At the r2SCAN+rVV10 level, K10Cd4Si4S17 [R3c] shows a mass density of 2.65 g cm⁻³, an E_compound − E_competing phases of 38 meV per atom and a cohesive energy E_c of 3.63 eV atom⁻¹.
According to DFT (r2SCAN), Nb6CuCd [Pm-3] has a volume of 17.5 A^3/atom.
At the DFT (r2SCAN) level, the (1 1 1) surface of hafnium oxide (HfO2) [Pa-3] shows a specific surface energy of 1.07 J m-2.
At the r2SCAN+rVV10 level, TlAs2O6 [P-31m] shows a volume of 12.1 A^3/atom.
According to DFT (r2SCAN), the (101) surface of Tc2GaAlGeSi [P4mm] (remark: may be polar) has a specific surface energy of 2.31 J m-2.
At the r2SCAN+rVV10 level, Sc3Al3C2O5 [P6_3/mmc] shows a shear modulus μ of 124 GPa and a Young's modulus of elasticity of 309 GPa.
At the hybrid DFT (HSE06) level, SnGe2O6 [P4_2/mnm] shows a calculated E_gap of 3.30 eV.
According to DFT (PBEsol), Ti2Nb2V3Zn5 [P-6m2] has a logarithmic average phonon frequency ω_log of 18.2 meV, a λ_L (clean limit) of 99 nm, a coherence length ξ of the defect-free superconductor of 218 nm and a λ × mean-squared phonon energy of 203 meV².
At the Boltzmann equation in r2SCAN level, Sc2IrO6 [P42/mnm] (remark: without scattering by spins) shows a ratio of κ_L in the most conductive direction to that in the least conductive at 300 K (Boltzmann transport, r²SCAN) of 1.06, a lowest directional κ_L at 300 K (r2SCAN, phonon BTE) of 13.27 W/(m·K) and a Tr(κ_L)/3 (r2SCAN, T = 300 K) of 13.6 W/(m·K).
According to DFT (r2SCAN), the (100) surface of Pt2ZrO4 [I41/a] has a work function of 6.04 eV.
According to DFT (r2SCAN), MgMn(CN2)2 [R-3m] has a largest site-resolved magnetic moment of 4.18 μ_B, a saturation magnetic polarisation J_s of 0.00 T and an energetic preference for ferromagnetism over the lowest-lying alternative ordering of -25 meV per magnetic atom.
At the G₀W₀@r2SCAN level, TaMoN [P4/nmm] shows a G0W0 quasiparticle lifetime of electrons 2 eV above the Fermi level of 13.7 fs, a λ_IMFP of electrons at an energy of 2 eV (G0W0) of 5.3 nm, a λ_IMFP of electrons at an energy of 5 eV (G0W0) of 1.0 nm, a quasihole lifetime at 2 eV from one-shot GW of 13.1 fs and an inelastic mean free path (IMFP) of 2 eV holes from G₀W₀ of 5.0 nm.
At the DFT (r2SCAN) level, lanthanum borate (LaBO3) [Cmcm] shows a volume of 13.4 A^3/atom. As measured, LaBO3 (Pnma) has a volume of 12.39 Å³/atom (296 K, diffraction).
At the TASK level, SiP [P-62c] shows a calculated E_gap of 1.24 eV. As measured, SiP (Cmc21) has a band gap of 1.71 eV.
According to DFT (r2SCAN), Nb4O3N [Pm-3m] has a mass density of 8.14 g cm⁻³, an E_compound − E_competing phases of 678 meV per atom, a cohesive energy E_c of 6.21 eV atom⁻¹ and a density of states at the Fermi level of 0.38 per eV per atom.
According to DFT (r2SCAN), PbHfF6 [Cmme] (remark: without LO-TO splitting) has a highest Γ-point phonon frequency of 571 cm-1.